Calculated properties

Q: What does DFT (PBEsol) give for intermetallic LiMg₇ in P6̄m2, no. 187?
A: The volume is 22.0 Å³ per atom.

Q: What does PBE+D3(BJ) give for WReS2Se2 in P-6m2?
A: The volume is 18.7 Å³ per atom.

Q: What does MACE-MPA-0 (machine-learned potential) give for Al₄PAs₃ in Pc, no. 7?
A: The volume is 22.7 Å³ per atom.

Q: What does DFT (PBE) give for intermetallic CoIr in P4/nmm, no. 129 (P4/nmm site ordering, fraction of unlike pairs = 17%)?
A: The volume is 12.8 Å³ per atom.

Q: What does DFT (PBEsol) give for VNbC₂ (vanadium niobium carbide) in P4/mmm, no. 123?
A: The volume is 10.1 Å³ per atom.

Q: What does PET-OMat-S (machine-learned potential) give for 8H-ZnS in P6₃mc, no. 186?
A: The volume is 20.2 Å³ per atom.
When it is measured, the volume is 19.71 Å³/atom (8-layer polytype, diffraction).

Task: estimate the optB88-vdW result for B2 TaMo.
Answer: volume 16.8 Å³ per atom

Q: What does r2SCAN meta-GGA give for SnO₂ (tin oxide) in P4₂/nmc, no. 137?
A: The volume is 11.4 Å³ per atom.
In the lab, SnO2 (P42/mnm) shows a volume of 11.92 Å³/atom (diffraction).

Task: estimate the r2SCAN+D3(BJ) result for Mo₃ReS₄Se₄ in Pm, no. 6.
Answer: volume 19.1 Å³ per atom

Task: estimate the SevenNet-l3i5 (machine-learned potential) result for Ru2CoIrSi8 in R3m.
Answer: volume 14.5 Å³ per atom

Task: estimate the PET-OMAD-S (machine-learned potential) result for SnZnS2 in P4/mmm.
Answer: volume 18.2 Å³ per atom

Q: What does r2SCAN meta-GGA give for La4Se3S in Pm-3m?
A: The volume is 27.8 Å³ per atom.

Task: estimate the GFN1-xTB (tight binding) result for CSi₇ in R3m, no. 160.
Answer: volume 19.3 Å³ per atom

Q: What does GFN1-xTB (tight binding) give for SnGe₉ (tin germanide) in Cm, no. 8?
A: The volume is 25.0 Å³ per atom.

Q: What does DFT (PBEsol) give for GeSi₂ in Cm, no. 8 (uniaxial strain ε = -1% along [100])?
A: The volume is 20.9 Å³ per atom.

Q: What does EAM (force field) give for intermetallic Fe₂PtNi in Pmm2, no. 25?
A: The volume is 11.7 Å³ per atom.

Task: estimate the PBE+D3(BJ) result for delafossite LaCuO2 in R-3m.
Answer: volume 18.3 Å³ per atom
As measured, it has a volume of 18.10 Å³/atom (diffraction).

Task: estimate the DFT (PBEsol) result for Zn₂Hg₂Se₃Te in Pm, no. 6.
Answer: volume 26.9 Å³ per atom

Task: estimate the DFT-LDA result for MoWSe₄ (molybdenum tungsten selenide) in P6̄m2, no. 187.
Answer: volume 19.6 Å³ per atom

Q: What does DFT-LDA give for ScLa₂InO₆ (scandium lanthanum indium oxide) in R3, no. 146?
A: The volume is 13.4 Å³ per atom.

Q: What does r2SCAN meta-GGA give for NbCoSi2 in P4/mmm?
A: The volume is 13.0 Å³ per atom.

Q: What does DFT (PBE) give for ScTaO₄ (scandium tantalum oxide) in Cmmm, no. 65 (under biaxial strain of -3.6% in the (001) plane)?
A: The volume is 11.6 Å³ per atom.

Task: estimate the optB88-vdW result for RuIrGeSi in P4mm, no. 99 (under biaxial strain of +0.5% in the (001) plane).
Answer: volume 14.2 Å³ per atom

Q: What does DFT-LDA give for Al₃GaPAs₃ in Pmm2, no. 25?
A: The volume is 21.7 Å³ per atom.